Calculated properties

GGA-PBEsol run on CoMgO2 in Pmc21 (remark: not the ground state) finished: largest spin moment on one atom = 2.480 μB
GGA-PBEsol run on rhombohedral bismuth ferrite in R3c finished: largest spin moment on one atom = 3.699 μB [measured: ordered moment = 3.7 μB (perovskite, for Fe, neutron diffraction)]
PBE+U run on MnCrRb2F10 in Pmc21 finished: largest spin moment on one atom = 2.950 μB
PBEsol+U run on CrF3 (chromium(III) fluoride) in R-3c finished: largest spin moment on one atom = 2.860 μB [measured: ordered moment = 3 μB (rhombohedral VF3 type, for Cr, neutron diffraction)]
r²SCAN run on Fe3Ca2O5 in C2/m finished: largest spin moment on one atom = 3.540 μB
r²SCAN run on MnMg2Ca2O5 in R-3m finished: largest spin moment on one atom = 4.510 μB
vdW-DF-C09 run on CoFeF4 in Cmmm, -2.4% uniaxial strain along [010] finished: largest spin moment on one atom = 3.723 μB
PBE+U run on CsEuCl3 (cesium europium chloride) in Pnma finished: largest spin moment on one atom = 6.740 μB
HSE run on aragonite-type neodymium orthoborate, at 3 GPa finished: largest spin moment on one atom = 2.898 μB
GGA-PBEsol run on VO2 (vanadium dioxide) in Imma, spins ferromagnetic finished: largest spin moment on one atom = 1.022 μB
GGA-PBEsol run on Mn2SSe in C222 finished: largest spin moment on one atom = 3.934 μB
r²SCAN run on Pb2Ni2CaO7 in Cmc21 finished: largest spin moment on one atom = 1.600 μB
GGA-PBE run on Ni6Ca2P5 in I4/mmm finished: largest spin moment on one atom = 0.000 μB
GGA-PBE run on CrCaCl5 in C2/c finished: largest spin moment on one atom = 2.831 μB
TASK run on MnPS3 (manganese phosphorus trisulfide) in C2/m, +0.8% biaxial strain in the (001) plane finished: largest spin moment on one atom = 4.428 μB [measured: unstrained MnPS3 (C2/m): ordered moment = 4.43 μB (for Mn, by neutron diffraction)]
r²SCAN run on Sr2Cr2Ti4O13 in C2/m finished: largest spin moment on one atom = 2.810 μB
PBE+U run on Ni3LaB4O12 in R32 finished: largest spin moment on one atom = 1.670 μB
PBE+U run on LaTeVO6 in Cc finished: largest spin moment on one atom = 1.860 μB
AM05 run on FeCaSi2O6 in C2/c, spins ferromagnetic finished: largest spin moment on one atom = 3.585 μB
WC run on Ni2Pd in I4/mmm, spins alternating (100) planes finished: largest spin moment on one atom = 0.000 μB
r²SCAN run on Cu3TiO4 in P2/m, at 3 GPa finished: largest spin moment on one atom = 0.618 μB
PBE+U run on Mn3MoBa4O12 in Im-3m finished: largest spin moment on one atom = 3.820 μB
r²SCAN run on MoWNi2O8 in C2/m finished: largest spin moment on one atom = 1.690 μB
HSE run on NiVSbO6 in Cc, on the lattice of NiVBiO6 finished: largest spin moment on one atom = 1.674 μB
GGA-PBE run on CoGa2O4 in Fd-3m finished: largest spin moment on one atom = 2.538 μB
GGA-PBE run on HfNi3B4 in P63/m finished: largest spin moment on one atom = 0.000 μB
PBE0 run on LiCr2InF8 in I422, spins ferromagnetic finished: largest spin moment on one atom = 3.764 μB
GGA-PBE run on TiVO3 in R3c finished: largest spin moment on one atom = 1.478 μB
r2SCAN+rVV10 run on MoZrNb2O8 in Pmm2, +1.5% uniaxial strain along [010] finished: largest spin moment on one atom = 0.000 μB
GGA-PBE run on AgCo2La7 in P4/mbm finished: largest spin moment on one atom = 0.000 μB
GGA-PBEsol run on Cr2YLaO6 in R3, +2% uniaxial strain along [0001], other dimensions held finished: largest spin moment on one atom = 2.829 μB
PBE+U run on ZnCo4O7 in C2/c finished: largest spin moment on one atom = 2.930 μB